compound; symmetry; case; method; remark; result; observed
Ag2BrCu2P; P4mm; -; LDA; -; electronic DOS in a window of about ±0.2 eV centered on the Fermi energy 0.240 states/eV per atom; -
Rb3Lu2P3; R-3m; -; revPBE; -; ΔE_f -0.54 eV/atom; -
AsGaInP; P3m1; -; GFN1-xTB (tight binding); -; mean atomic volume 24.4 Å³/atom; -
Ga2Lu3Mn3Si; P-6; (0001) biaxial strain, ε_∥ = -3%, ε_⊥ = 0; PBEsol; -; total magnetic moment per atom 0.78 μB/atom; -
Cd3PbS4; R3m; -; PBE; doubtful; hole effective mass (harmonic mean over directions) 1.171 m₀; -
AlInSb2; Cm; -; PBEsol; -; "length of lattice vector a 22.14 Å; b-axis length 4.089 Å; c-axis lattice parameter 7.075 Å; mass density 6.321 g/cm3; nearest-neighbor distance averaged over all atoms 2.880 Å; lattice angle β of the conventional cell 108.4 degrees"; -
ReSe4W; P-6m2; -; PBE+D3(BJ); -; "length of lattice vector a 3.261 Å; c-axis lattice parameter 12.69 Å; mass density 9.747 g/cm3; nearest-neighbor distance averaged over all atoms 2.528 Å"; -
arsenic selenide; -; sheet; r2SCAN; doubtful: it relaxed to a cell whose proportions differ from the given one's by over 8%; lowest zone-center optical phonon frequency (negative if imaginary) 24.27 1/cm; -
tin monoselenide; Pnma; using the SnS cell parameters; rVV10; -; computed minimum direct band gap 0.530 eV; unstrained SnSe (orthorhombic layered Pmcn, Pnma): smallest direct gap 1.05 eV (300 K, polarised white-light reflection/transmission)
Al2C4Nb3W3; P3m1; using the Ti3Nb3Al2C4 cell parameters; r2SCAN; -; "nearest-neighbor distance averaged over all atoms 2.275 Å; average distance from the W site to the atoms in its nearest-neighbour shell 2.158 Å"; -
BeSeTeZn; P3m1; (0001)-plane biaxial strain: +3%; RPBE; -; mean atomic volume 25.2 Å³/atom; -
H2CdO2; Cm; +2% uniaxial strain along [100]; GW (G₀W₀@PBE); -; computed electronic band gap 3.24 eV; H2CdO2 (P-3m1): band gap 4.45 eV (nanostructure, 40 nm, optical absorption)
dicobalt germanide; Pnma; -1.5% axial strain in the [100] direction; PBE; -; "length of lattice vector a 4.962 Å; b-axis length 3.850 Å; c-axis lattice parameter 7.242 Å; mass density 9.146 g/cm3; nearest-neighbor distance averaged over all atoms 2.376 Å; min. Co–1NN distance 2.358 Å"; "Co2Ge (orthorhombic Co2Si-type, Pnma): a = 5.02, b = 3.82, c = 7.26 Å (XRD, on the paper's own axes); unstrained Co2Ge (hexagonal, P63/mmc): density 8.91 g/cm³"
wurtzite lithium bromide; P6_3mc; -; HSE06@PBE; -; computed electronic band gap 6.07 eV; LiBr (NaCl structure, Fm-3m): band gap 7.6 eV
Hf3N4; Fd-3m; -; PBE; doubtful; hole effective mass (harmonic mean over directions) 0.659 m₀; -
BaO6PbTi2; Amm2; (001)-plane biaxial strain: -0.75%; PBE; -; electron band mass 0.83 m₀; -
aluminum; Fm-3m; -; MACE-MPA-0 (machine-learned potential); -; "Voigt–Reuss–Hill shear modulus 27.56 GPa; E_Hill 74.33 GPa; ν (Hill average) 0.348; longitudinal sound velocity v_l (polycrystalline) 6.599 km s⁻¹; shear sound speed (polycrystalline) 3.183 km s⁻¹; Θ_D (elastic) 418.7 K"; shear modulus 25 GPa (approximate), Young's modulus 68 GPa (bonding wire), Poisson's ratio 0.35 (polycrystal, 295 K), longitudinal speed of sound 6374 m/s (isotropic, derived from tabulated elastic moduli), transverse speed of sound 3143 m/s (direct shear wave propagation), Debye temperature 428 K (low-temperature value)
InLi2Tl; F-43m; -; MS2; doubtful: it includes the strain energy of another functional's geometry; ΔE_f -0.26 eV/atom; -
NbO4Sb; Cmmm; -; SevenNet-l3i5 (machine-learned potential); -; ΔE_f -1.88 eV/atom; -
BiO3Ru; P4mm; P = 20 GPa; rev-vdW-DF2; -; mean atomic volume 11.5 Å³/atom; -
Si2GeSn; R3m; -0.5% uniaxial strain along [11-20]; GFN1-xTB (tight binding); -; mean atomic volume 24.5 Å³/atom; -
BiS2Sb; P3m1; -; PET-OMat-S+D3(BJ) (machine-learned potential); -; elastic constant C44 20.07 GPa; -
MgPbSSe; R3m; -; PET-OMAD-S (machine-learned potential); -; "elastic constant C11 49.18 GPa; elastic constant C12 31.19 GPa; elastic constant C13 23.48 GPa; elastic constant C33 59.67 GPa; elastic constant C44 -19.20 GPa"; -
PbSbO3; Pm-3m; -; r2SCAN; -; ΔE_f -1.21 eV/atom; -
lead nickel tungstate; Fm-3m; -; r2SCAN; -; electron band mass 2.19 m₀; -
BiLiO2; P4mm; (100)-plane biaxial strain: +3%; PBE+D3(BJ); -; computed electronic band gap 1.42 eV; -
Ag3Au3Sn2; Pm; using the Ag3Cu3Sn2 cell parameters; PBEsol; -; "nearest-neighbor distance averaged over all atoms 2.776 Å; average Au-site bond length (12 nearest neighbors) 2.835 Å"; -
Cd3In; Immm; -; PBEsol; -; maximum distance from In to its first-shell neighbors 3.231 Å; -
CGeSi2; P-4m2; -0.8% axial strain in the [110] direction; PBEsol; -; "length of lattice vector a 3.414 Å; c-axis lattice parameter 5.133 Å; mass density 3.909 g/cm3; nearest-neighbor distance averaged over all atoms 2.061 Å; min. Ge–1NN distance 2.324 Å; maximum distance from Ge to its first-shell neighbors 2.324 Å"; -
lithium hydride; Fm-3m; -; PBEsol; -; mean atomic volume 7.9 Å³/atom; volume 8.45 Å³/atom (diffraction)
BaCaTi2O6; Imm2; -3% uniaxial strain along [100], other dimensions held; PBE; -; computed minimum direct band gap 2.467 eV; -
CuO2Sn; -; sheet; PBE; doubtful; electronic DOS in a window of about ±0.2 eV centered on the Fermi energy 0.254 states/eV per atom; -